First-principles data

vdW-DF-cx gives Cs2CdGe3S8 (space group P212121, no. 19) a formation energy of -0.7 eV per atom.
Experimentally, LaSb (Fm-3m) has a formation enthalpy of -261.1 kJ/mol (300 K, direct-reaction isoperibol calorimetry). HSE06 predicts that NaCl-type lanthanum monoantimonide has a formation energy of -1.5 eV per atom.
In experiments on GaN (P63mc), the formation enthalpy is -160 kJ/mol (298 K, thermochemical tables). HSEsol gives zinc-blende GaN (space group F-43m) a formation energy of -0.7 eV per atom.
GGA-PBE predicts that HoRh2 (space group Fd-3m) has a formation energy of -0.7 eV per atom.
SCAN predicts that sulvanite Cu3NbS4 (space group P-43m) has a formation energy of -0.7 eV per atom.
RPBE gives delta-dierbium trisulfide a formation energy of -2.0 eV per atom.
vdW-DF-cx predicts that BaMn2Sb2 (space group I4/mmm) has a formation energy of -0.4 eV per atom.
RPA gives cubic Laves phase HoIr2 (geometry optimized with r2SCAN) a formation energy of -0.8 eV per atom.
When Fe2SiO4 (Pnma) is measured, the formation enthalpy is -347.3 kcal/mol (298 K). LDA gives alpha-iron(II) orthosilicate a formation energy of -1.8 eV per atom.
Experiment gives InCl3 (C2/m) a formation enthalpy of -128.4 kcal/mol (298 K). vdW-DF2 predicts that indium trichloride (space group C2/m, no. 12) has a formation energy of -1.3 eV per atom.
r2SCAN, corrected for spin-orbit coupling predicts that NaInTe2 (space group I4/mcm, no. 140) has a formation energy of -0.7 eV per atom.
rVV10 gives thallium arsenic selenide (space group R3m, no. 160) a formation energy of -0.3 eV per atom.
r2SCAN+D3 gives ThCr2Si2-type BaPd2As2 a formation energy of -0.8 eV per atom.
LDA gives lithium yttrium tetrafluoride (space group I41/a, no. 88) a formation energy of -4.0 eV per atom.
In experiments on ThS (Fm-3m), the formation enthalpy is -2.0706 eV/atom (298 K). BLYP predicts that ThS (space group Fm-3m) has a formation energy of -1.8 eV per atom.
In experiments on Mo5Si3 (I4/mcm), the formation enthalpy is -309.8 kJ/mol (tetragonal). LDA predicts that tetragonal Mo5Si3 (space group I4/mcm) has a formation energy of -0.5 eV per atom.
r2SCAN, corrected for spin-orbit coupling predicts that Hg3Se2Br2 (space group C2/m, no. 12) has a formation energy of -0.5 eV per atom.
r²SCAN gives CsYCdSe3 (space group Cmcm, no. 63) a formation energy of -1.6 eV per atom.
When As2S3 (P21/c) is measured, the formation enthalpy is -91.61 kJ/mol (298 K, fluorine bomb calorimetry). rVV10 predicts that orpiment (arsenious sulfide) has a formation energy of -0.2 eV per atom.
vdW-DF3-opt2 predicts that HoPt3 (space group Pm-3m, no. 221) has a formation energy of -1.1 eV per atom.
As measured, Co2MnSi (Fm-3m) has a formation enthalpy of -169 kJ/mol, or -0.439 eV per atom (at 298 K, by direct synthesis calorimetry). RPBE predicts that Heusler Co2MnSi (space group Fm-3m, no. 225) has a formation energy of -0.4 eV per atom.
RPBE gives Dy4GaSbS9 (space group Aea2, no. 41) a formation energy of -1.5 eV per atom.
BEEF-vdW, with its ensemble's spread predicts that osmium digermanide (space group C2/m, no. 12) has a formation energy of 0.0 eV per atom.
Experimentally, YAl2 (Fd-3m) has a formation enthalpy of -151 kJ/mol (298 K). HSE06+D3 gives yttrium dialuminide (space group Fd-3m, no. 227) a formation energy of -0.6 eV per atom.